| compound | space group | system | functional | remark | result | expt. |
|---|---|---|---|---|---|---|
| Hf4PZn | I422 | - | HSE06 | - | density of states within about 0.2 eV of the Fermi level 0.596 states/eV per atom | - |
| AlLaZn | Ima2 | - | r²SCAN | - | density of states within about 0.2 eV of the Fermi level 0.365 states/eV per atom; Drude plasma energy (mean over directions) 2.017 eV; resistivity times mean free path, ρλ (mean over directions) 45.70 10⁻¹⁶ Ω m² | - |
| Sc2HfN | Immm | - | r²SCAN | - | density of states within about 0.2 eV of the Fermi level 0.736 states/eV per atom; mean Fermi velocity 2.820 10⁵ m/s | - |
| B1 hafnium nitride | - | biaxially strained by +2% in the (111) plane | r²SCAN+D3(BJ)-ATM+SOC | - | density of states within about 0.2 eV of the Fermi level 0.290 states/eV per atom; mean Fermi velocity 10.96 10⁵ m/s; Drude plasma energy (mean over directions) 9.024 eV; Drude plasma energy (in the basal plane) 9.002 eV; Drude plasma energy (along c) 9.067 eV; resistivity times mean free path, ρλ (mean over directions) 6.982 10⁻¹⁶ Ω m² | HfN (Fm-3m): plasma energy = 8.09 eV (film, 295 K, Drude-Lorentz fit to published optical spectra), plasma energy = 7.3 eV (film, 295 K, Drude-Lorentz fit to published optical spectra) |
| Ni2AgGa | I4/mmm | - | LDA | - | density of states within about 0.2 eV of the Fermi level 0.386 states/eV per atom; mean Fermi velocity 6.407 10⁵ m/s | - |
| AgSn2 | C2/m | - | PBEsol | - | density of states within about 0.2 eV of the Fermi level 0.401 states/eV per atom; Drude plasma energy (mean over directions) 7.150 eV; resistivity times mean free path, ρλ (mean over directions) 10.72 10⁻¹⁶ Ω m² | - |
| CuHfInIr | F-43m | - | PBEsol | - | density of states within about 0.2 eV of the Fermi level 0.590 states/eV per atom; mean Fermi velocity 4.450 10⁵ m/s; shear modulus (Hill average) 42.58 GPa; Young's modulus (Hill average) 118.2 GPa; elastic constant C11 197.5 GPa; elastic constant C12 165.4 GPa | - |
| AlZr2 | I4/mcm | in the unit cell of Zr2Si | mBEEF | - | density of states within about 0.2 eV of the Fermi level 0.950 states/eV per atom | - |
| SrHg2Al2 | I4/mmm | - | HSE06 | - | density of states within about 0.2 eV of the Fermi level 0.314 states/eV per atom | - |
| InIr2W | P4/mmm | - | r²SCAN | - | density of states within about 0.2 eV of the Fermi level 0.423 states/eV per atom; mean Fermi velocity 7.243 10⁵ m/s; Drude plasma energy (mean over directions) 6.519 eV; Drude plasma energy (in the basal plane) 6.415 eV; Drude plasma energy (along c) 6.721 eV; resistivity times mean free path, ρλ (mean over directions) 9.201 10⁻¹⁶ Ω m² | - |
| Ta2Si | I4/mcm | +2.4% uniaxial strain along [100], other dimensions held | LDA | - | density of states within about 0.2 eV of the Fermi level 0.575 states/eV per atom | - |
| As4SbY5 | Immm | in the unit cell of Sc5SbAs4 | LDA | - | density of states within about 0.2 eV of the Fermi level 0.142 states/eV per atom | - |
| InMgPdTi | F-43m | in the unit cell of MgScPdIn | r²SCAN | - | density of states within about 0.2 eV of the Fermi level 0.549 states/eV per atom; mean Fermi velocity 3.867 10⁵ m/s; Drude plasma energy (mean over directions) 3.869 eV; resistivity times mean free path, ρλ (mean over directions) 14.89 10⁻¹⁶ Ω m² | - |
| V2Mn | I4/mmm | -1% biaxial strain in the (110) plane | PBEsol | - | density of states within about 0.2 eV of the Fermi level 0.477 states/eV per atom; mean Fermi velocity 5.358 10⁵ m/s; energy relative to the unstrained cell 2.755 meV/atom; mean in-plane stress, positive in tension -3.848 GPa | - |
| AlMo3 | Cmcm | in the unit cell of Ta3Al | r²SCAN | doubtful: a control may not isolate what it is meant to, or may not be quite as described | density of states within about 0.2 eV of the Fermi level 0.556 states/eV per atom | - |
| AlCaMgSi2 | I-4m2 | - | PBEsol | - | density of states within about 0.2 eV of the Fermi level 0.375 states/eV per atom; shear modulus (Hill average) 21.69 GPa; Young's modulus (Hill average) 58.57 GPa; elastic constant C11 96.74 GPa; elastic constant C12 50.17 GPa; elastic constant C13 46.44 GPa | - |
| C3Hf2V2 | I4/mmm | - | r²SCAN+SOC | - | density of states within about 0.2 eV of the Fermi level 0.691 states/eV per atom | - |
| MgPd2Y | P4/mmm | - | r²SCAN+rVV10 | - | density of states within about 0.2 eV of the Fermi level 0.370 states/eV per atom; mean Fermi velocity 7.301 10⁵ m/s | - |
| TaAuZn4 | P6/mmm | - | rMS-RPBEl | - | density of states within about 0.2 eV of the Fermi level 0.395 states/eV per atom | - |
| As2InZn | P2/m | in the unit cell of InAuAs2 | r²SCAN | - | density of states within about 0.2 eV of the Fermi level 0.430 states/eV per atom; mean Fermi velocity 7.290 10⁵ m/s; Drude plasma energy (mean over directions) 6.279 eV; resistivity times mean free path, ρλ (mean over directions) 11.79 10⁻¹⁶ Ω m² | - |
| NiSe4Te | P-1 | in the unit cell of PtTeSe4 | PBEsol | - | density of states within about 0.2 eV of the Fermi level 0.510 states/eV per atom | - |
| Al2Cr3Ti | P4/mmm | - | PBEsol | - | density of states within about 0.2 eV of the Fermi level 0.998 states/eV per atom; spin polarisation near the Fermi level -10.94 %; largest spin moment on one atom 2.458 μB | - |
| LuTa2Ge2 | I4/mmm | - | PBEsol | - | density of states within about 0.2 eV of the Fermi level 0.282 states/eV per atom; elastic constant C11 153.1 GPa; elastic constant C12 171.2 GPa; elastic constant C13 93.72 GPa; elastic constant C33 280.7 GPa; elastic constant C44 74.55 GPa | - |
| HfSe2Te2Zr | P-3m1 | biaxially strained by -0.5% in the (0001) plane | rVV10 | - | density of states within about 0.2 eV of the Fermi level 0.272 states/eV per atom; energy relative to the unstrained cell 0.512 meV/atom; mean in-plane stress, positive in tension -0.502 GPa | - |
| Sr2Au2ZnSi5 | Amm2 | +1% uniaxial strain along [100], other dimensions held | HSE06 | - | density of states within about 0.2 eV of the Fermi level 0.319 states/eV per atom | - |
| BaPdSi2Sn | I4mm | - | LAK | - | density of states within about 0.2 eV of the Fermi level 0.375 states/eV per atom | - |
| Cu2MoNi | P4mm | - | HSE06 | doubtful: the average over energy may be far from the value at the Fermi level itself, and can even change the other way | density of states within about 0.2 eV of the Fermi level 0.491 states/eV per atom | - |
| Al2BaHg2Sc | P-3m1 | - | PBEsol | - | density of states within about 0.2 eV of the Fermi level 0.536 states/eV per atom; shear modulus (Hill average) 36.14 GPa; Young's modulus (Hill average) 89.71 GPa; elastic constant C11 130.7 GPa; elastic constant C12 43.61 GPa; elastic constant C13 25.88 GPa | - |
| NbSi2Ta3 | Fmm2 | in the unit cell of HfTa3Si2 | HSE06 | - | density of states within about 0.2 eV of the Fermi level 0.411 states/eV per atom | - |
| φ-AgIn2 | I4/mcm | at 2 GPa | vdW-DF-cx | - | density of states within about 0.2 eV of the Fermi level 0.386 states/eV per atom | - |
| HfSi2Ti | Pmc21 | in the unit cell of TiNbSi2 | TPSS | - | density of states within about 0.2 eV of the Fermi level 0.244 states/eV per atom | - |
| VH (vanadium monohydride) | Cccm | in the unit cell of TaH | r²SCAN | - | density of states within about 0.2 eV of the Fermi level 0.412 states/eV per atom; mean Fermi velocity 3.458 10⁵ m/s | - |